Simulation summary

* monoclinic Ge3SeSn2Te4 (Cm, #8): DFT (PBE) (remark: doubtful: it includes the strain energy of another functional's geometry) E_f -0.17 eV per atom
* In2Ga3AsSb4 (Cm): PET-OMat-S (machine-learned potential) E_f -0.15 eV per atom
* hexagonal Ni17Th2 (P63/mmc, #194), neutral V(Ni) center (10-fold site), 38 atoms per supercell: r2SCAN meta-GGA average outward displacement of the defect's nearest neighbors -0.043 Å, maximum host-atom displacement 0.084 Å
* orthorhombic As3P3PbSn2Zn3 (Pmm2, #25): PET-MAD-S 1.6 (machine-learned potential) cell volume per atom 24.4 A^3/atom
* tetragonal BrCl2Na3 (I4/mmm, #139), neutral V(Na) center (next to 4 Br and 2 Cl), relative to the pure elements, supercell of 30 atoms: MACE-MPA-0+D3(BJ) (machine-learned potential) defect formation energy 3.88 eV
* rhombohedral C3Si (11-20) surface (R3m, #160), 5.6 Å thick film: DFT (PBEsol) ionization energy 5.11 eV
* monoclinic ordered Ta0.5Nb0.5S2 (P2/m, #10), 2D sheet, 1-layer-thick film: RPBE workfunction 5.15 eV
* TaTiHf4Nb2Si8 (Cmmm): PET-OMAD-S (machine-learned potential) E_f -0.47 eV per atom
* rutile hafnia (P42/mnm, #136): DFT (PBE) unit-cell parameter a 4.860 Å, unit-cell edge length c 3.224 Å, density ρ 9.181 g cm⁻³, mean distance to the closest neighbouring atom 2.095 Å, shortest nearest-neighbor distance 2.095 Å; vs experiment: HfO2 (tetragonal, P42/nmc): density 10010 kg/m³
* rocksalt tantalum carbide (001) surface, 11.2 Å thick film: r2SCAN meta-GGA workfunction 3.55 eV; vs experiment: work function 4.3 eV ((001) face, experiment quoted from Aizawa)
* cubic AlLi2Pd (110) surface (F-43m, #216), 10.8 Å thick film: PET-OMat-S (machine-learned potential) surface formation energy 0.88 J m⁻²
* Ga6NP2As3 (Cm), neutral P-on-As antisite (site 1 of 3), 36-atom cell: HSE06 hybrid DFT (remark: doubtful: the step to a band edge, which was taken from another method's bands, may not hold here) calculated energy gap between occupied and unoccupied states 0.188 eV
* hexagonal BaMnO3 (barium manganite) (P63mc, #186), neutral Mn(Ba) center, 30 atoms per supercell: PW91 net spin magnetisation per cell 22.99 Bohr magnetons, maximum local spin moment 4.471 Bohr magnetons
* rhombohedral CdPbS2 (11-20) surface (R-3m, #166), 6.0 Å thick film: PBE+D3 ionization energy 4.56 eV
* GeSeSnTe, 2D sheet: r2SCAN+rVV10 (remark: doubtful) ionization energy 4.71 eV
* monoclinic NbO4Ti (Cm, #8): PET-OMat-S (machine-learned potential) cell volume per atom 13.1 A^3/atom
* orthorhombic O4TiV (100) surface (Cmmm, #65), 9.8 Å thick film: PW91 calculated band-gap energy 0.00 eV
* CSi7 (P3m1), (11-20) surface, 3.6 Å film: PET-MAD-S 1.6 (machine-learned potential) surface formation energy 0.84 J m⁻²
* rhombohedral GaInO3 (R-3, #148): DFT (PBEsol) unit-cell parameter a 5.233 Å, unit-cell edge length c 14.07 Å, density ρ 6.943 g cm⁻³, mean distance to the closest neighbouring atom 1.986 Å, shortest nearest-neighbor distance 1.958 Å
* orthorhombic Br6Cs2KRb3 (Cmmm, #65): DFT (PBE) density ρ 3.766 g cm⁻³, mean distance to the closest neighbouring atom 3.627 Å, unit-cell parameter a 6.007 Å, unit-cell parameter b 18.00 Å, unit-cell edge length c 8.491 Å, mean Cs–neighbor distance (8 nearest neighbors) 3.715 Å
* PtS2 (platinum disulfide), 2D sheet: HSE06@PBE ionization energy 6.95 eV
* monoclinic Mo2S6W (Cm, #8), 2D sheet, 1-layer-thick film: PBE+D3(BJ) energy of cleavage 0.54 J m⁻²
* trigonal Al2AsInP2 (11-20) surface (P3m1, #156), 4.0 Å thick film: DFT (PBEsol) ionization energy 5.72 eV
* tetragonal AsKMg (100) surface (P4/nmm, #129), 6.9 Å thick film: HSE06@PBE calculated minimum direct band gap 1.336 eV
* Sr2TlAsI2 (P-6m2), under +0.75% of biaxial strain in the (0001) plane (on the ordered crystal's own axes): revTPSS calculated widest band gap in the vicinity of the Fermi level 0.350 eV, calculated energy gap between occupied and unoccupied states 0.350 eV
* γ-HMnO2 (P21/c), Cl substituting for O (3-fold site), 1 in 16: PBE+U net spin magnetisation per cell 1 Bohr magnetons, maximum local spin moment 4.537 Bohr magnetons
* TiGa3 (Pm-3m), (111) surface, 4.5 Å film: r2SCAN meta-GGA mean distance to the closest neighbouring atom 2.682 Å, film thickness (nucleus to nucleus) 2.659 Å, shortest nearest-neighbor distance 2.664 Å
* monoclinic S2Se3TeZn6 (100) surface (C2, #5), 6.0 Å thick film: DFT (PBEsol) calculated band-gap energy 1.65 eV
* alpha-V2O5 (Pmmn), N substituting for O (1-fold site), 10% N: HSE06 hybrid DFT calculated widest band gap in the vicinity of the Fermi level 0.296 eV, calculated energy gap between occupied and unoccupied states 0.000 eV, net spin magnetisation per cell 1 Bohr magnetons, maximum local spin moment 0.776 Bohr magnetons; vs experiment: undoped V2O5 (Pmmn): optical gap 2.31 eV (powder, diffuse reflectance)
* BiSb3S2Te4 (P1): PBE0 calculated widest band gap in the vicinity of the Fermi level 1.115 eV, calculated energy gap between occupied and unoccupied states 1.115 eV
* monoclinic SSe2 (C2, #5): PBE+D3(BJ) (remark: doubtful) hole effective mass m_h* harmonically averaged over directions 0.326 mₑ
* trigonal ordered GeS1.75Se0.25 (P3m1, #156): PBE+D3(BJ) cell volume per atom 19.7 A^3/atom